Sn₄Si₄C₅Ge₃ (P3m1) by rev-vdW-DF2 -> lattice constant a 3.447 Å, lattice constant c 26.91 Å, density 5.189 g/cm³, mean distance to the nearest neighbour 2.104 Å, shortest distance from C to its first shell of neighbours 1.842 Å, longest distance from C to its first shell of neighbours 2.171 Å
PbTiO3 (P4mm) by LDA -> lattice constant a 3.865 Å, lattice constant c 4.030 Å, density 8.358 g/cm³, mean distance to the nearest neighbour 2.001 Å, shortest distance from O to its first shell of neighbours 1.794 Å, longest distance from O to its first shell of neighbours 1.952 Å [experiment: a = 3.903, c = 4.152 Å (tetragonal perovskite), density 7.94 g/cm³]
Cd₃Mg₄S₄Se₃ (R3m), +2.4% biaxial strain in the (11-20) plane, other dimensions held by PBEsol -> theoretical band gap 1.03 eV
ordered Cs₃OBr₀.₅I₀.₅ (P4/mmm) by PBE -> volume 41.7 Å³ per atom
FeB-type TiSi by PBEsol -> density of states within about 0.2 eV of the Fermi level 0.314 states/eV per atom
AlB₃N₃P (Pmm2), at 4.5 GPa by PET-OMat-S+D3(BJ) (machine-learned potential) -> volume 10.5 Å³ per atom
B20 CoSi, +3.6% biaxial strain in the (001) plane, other dimensions held by MACE-MPA-0 (machine-learned potential) -> lowest optical phonon at the zone centre (negative if imaginary) 122.1 cm⁻¹
Sm₂Ni₂Cd (P4/mbm) by PBE -> lattice constant a 7.410 Å, lattice constant c 3.812 Å
CaBe₂CS (P3m1), +1.2% biaxial strain in the (0001) plane by PBE -> volume 13.2 Å³ per atom
NbOTe (Cmmm) by PBE -> density 6.943 g/cm³, mean distance to the nearest neighbour 2.319 Å, lattice constant a 6.791 Å, lattice constant b 10.10 Å, lattice constant c 3.299 Å, mean distance from the Te site to its 3 nearest neighbours 2.788 Å
alpha-Ti, -2.4% biaxial strain in the (0001) plane by LDA -> theoretical band gap 0.00 eV [experiment: unstrained Ti (P63/mmc): band gap 0 eV (a metal, no gap)]
ordered Cd₀.₄Mg₀.₆Se₀.₆Te₀.₄ (R3m) by MACE-MPA-0 (machine-learned potential) (remark: without LO-TO splitting) -> top optical phonon 291 cm⁻¹
CuTaO3 (R-3c) by PW91 -> hole mass (harmonic mean over directions) 2.853 m_e
MgHfO₃ (P4mm) by mBJ -> mean electron mass 0.51 electron masses
Li₅SbO₅ (C2/m), +3% uniaxial strain along [001] by GLLB-SC -> mean electron mass 0.61 electron masses
ordered Hf₀.₅Ti₀.₅Si₂ (F222) by optB86b-vdW -> volume 15.2 Å³ per atom
PbSnS₂ (Cm) by rev-vdW-DF2 -> volume 25.5 Å³ per atom
GdCu₅ (P6/mmm), +1% uniaxial strain along [11-20] by PBEsol -> density of states within about 0.2 eV of the Fermi level 0.611 states/eV per atom, spin polarisation near the Fermi level 3.56 %, largest spin moment on one atom 6.824 μB, energy relative to the unstrained cell 0.374 meV/atom, uniaxial stress, positive in tension 1.100 GPa
NbTiN₂ (P4/mmm) by rev-vdW-DF2 -> energy of formation -1.58 eV per atom
GeSi3C4 (P3m1) by PBEsol (remark: without LO-TO splitting) -> top optical phonon 897 cm⁻¹
SnCdZn2O4 (Pm) by MACE-MPA-0 (machine-learned potential) (remark: without LO-TO splitting) -> top optical phonon 495 cm⁻¹
alpha-Sn (Fd-3m) by LDA -> density of states within about 0.2 eV of the Fermi level 0.064 states/eV per atom, shear modulus (Hill average) 23.02 GPa, Young's modulus (Hill average) 59.08 GPa, elastic constant C11 67.00 GPa, elastic constant C12 34.73 GPa, elastic constant C44 29.20 GPa [experiment: C11 69.1 GPa (α (diamond cubic)), C12 29.3 GPa (gray tin, 300 K), C44 36.2 GPa (gray tin, 300 K); Sn (I41/amd): Young's modulus 55 GPa (298 K); Sn (tetragonal, I41/amd): shear modulus 18.4 GPa]
Cu₂O (Pn-3m), +1.2% biaxial strain in the (110) plane by r2SCAN -> hole mass (harmonic mean over directions) 0.434 m_e, energy relative to the unstrained cell 0.560 meV/atom, mean in-plane stress, positive in tension 0.550 GPa [experiment: unstrained Cu2O (cuprite, Pn-3m): hole mass 0.7 m_e (single crystal, 1.2 K, magneto-absorption up to 32 T with exciton level fit)]
AgAl₃ (C2/m), -1.6% biaxial strain in the (001) plane by PBEsol -> energy relative to the unstrained cell 3.215 meV/atom, mean in-plane stress, positive in tension -2.149 GPa
SrRu₂As₂ (I4/mmm), -2% uniaxial strain along [100] by LDA -> density of states within about 0.2 eV of the Fermi level 0.355 states/eV per atom, energy relative to the unstrained cell 3.814 meV/atom, uniaxial stress, positive in tension -2.755 GPa
YAl2 (Fd-3m) by PBEsol -> lowest optical phonon at the zone centre (negative if imaginary) 159.0 cm⁻¹
HfTa₃O₈ (P4/mmm) by SevenNet-0 (machine-learned potential) -> shear modulus (Hill average) 74.62 GPa, Young's modulus (Hill average) 203.7 GPa
TiAl3-type Pd3In (I4/mmm), started as I4/mmm (form 2) by r2SCAN -> transverse speed of sound in a polycrystal 2.062 km/s, elastic Debye temperature 274.6 K
MgO (P42/mnm), -2% uniaxial strain along [001] by LAK -> volume 12.3 Å³ per atom [experiment: unstrained MgO (Fm-3m): volume 9.44 Å³/atom (diffraction)]
ordered Ta₂Mo₀.₅W₀.₅Co (P4/mmm), +1.5% biaxial strain in the (110) plane by EAM (force field) -> energy relative to the unstrained cell 2.670 meV/atom, mean in-plane stress, positive in tension 1.835 GPa
ordered Mg₀.₅Cd₀.₅F₂ (Cmmm), +3% biaxial strain in the (010) plane by PBEsol (remark: without LO-TO splitting) -> top optical phonon 468 cm⁻¹
Zr₂TlC MAX phase, +3% biaxial strain in the (11-20) plane by PBEsol -> volume 18.8 Å³ per atom